[bond-order (force field)] Cd3Se2Te (space group P3m1), +3% biaxial strain in the (0001) plane: atomic volume = 30.6 Å^3/atom
[Tersoff (force field)] GeSi3 (space group No. 10), biaxially strained by -1.6% in the (100) plane: atomic volume = 20.2 Å^3/atom
[PBEsol] SrCuOS (space group No. 63): atomic volume = 18.4 Å^3/atom
[r2SCAN] La2RuAlO6 (space group No. 123): atomic volume = 11.6 Å^3/atom
[r2SCAN] B1 indium arsenide: atomic volume = 23.0 Å^3/atom; vs measured: InAs (F-43m): volume 27.79 Å³/atom (diffraction)
[vdW-DF] TaSi5Ge6 (space group No. 115), 6 GPa: atomic volume = 22.2 Å^3/atom
[r2SCAN] LuAlO3 (space group R32): atomic volume = 11.0 Å^3/atom
[PBEsol] TaNbC2 (space group No. 174), biaxially strained by +2.4% in the (0001) plane (remark: doubtful: the cell isn't fully relaxed): atomic volume = 12.3 Å^3/atom
[PBE] Ge3ZrSn2O9 (space group P-3m1): atomic volume = 14.2 Å^3/atom
[r2SCAN] VC (space group P-6m2): atomic volume = 9.3 Å^3/atom; vs measured: VC (Fm-3m): volume 9.14 Å³/atom (diffraction)
[RPBE] In2AlGaO6 (space group No. 8): atomic volume = 13.1 Å^3/atom
[PBE] ScMn2Si2 (space group No. 57): atomic volume = 13.8 Å^3/atom
[PBEsol] Sr2MnTeO6 (space group No. 87) (remark: not the ground state): atomic volume = 12.8 Å^3/atom
[GFN1-xTB (tight binding)] NbWMo2Se8 (space group No. 25), biaxially strained by +1.6% in the (010) plane: atomic volume = 19.5 Å^3/atom
[PBE+D3] hcp copper: atomic volume = 11.3 Å^3/atom; vs measured: Cu (Fm-3m): volume 11.50 Å³/atom (diffraction)
[rSCAN] Ni2InSn (space group No. 225): atomic volume = 15.3 Å^3/atom
[Stillinger-Weber (force field)] Cd2Zn2S3Se (space group No. 160): atomic volume = 22.8 Å^3/atom
[r2SCAN] BaSrHf2O6 (space group No. 65): atomic volume = 14.2 Å^3/atom
[PBE] AuAlAsI (space group R3m), +1.6% biaxial strain in the (0001) plane: atomic volume = 29.0 Å^3/atom
[PET-OMat-S+D3(BJ) (machine-learned potential)] Zn2SiGeP4 (space group No. 7), biaxially strained by +1.2% in the (010) plane: atomic volume = 19.5 Å^3/atom
[LDA] SiGe7 (space group No. 156): atomic volume = 22.2 Å^3/atom
[PBEsol] HfV3O8 (space group No. 47): atomic volume = 10.4 Å^3/atom
[PBE] ZrHfCN (space group No. 8), biaxially strained by +1% in the (010) plane: atomic volume = 12.5 Å^3/atom
[PBEsol] Ba2CuWSe6 (space group No. 87): atomic volume = 25.0 Å^3/atom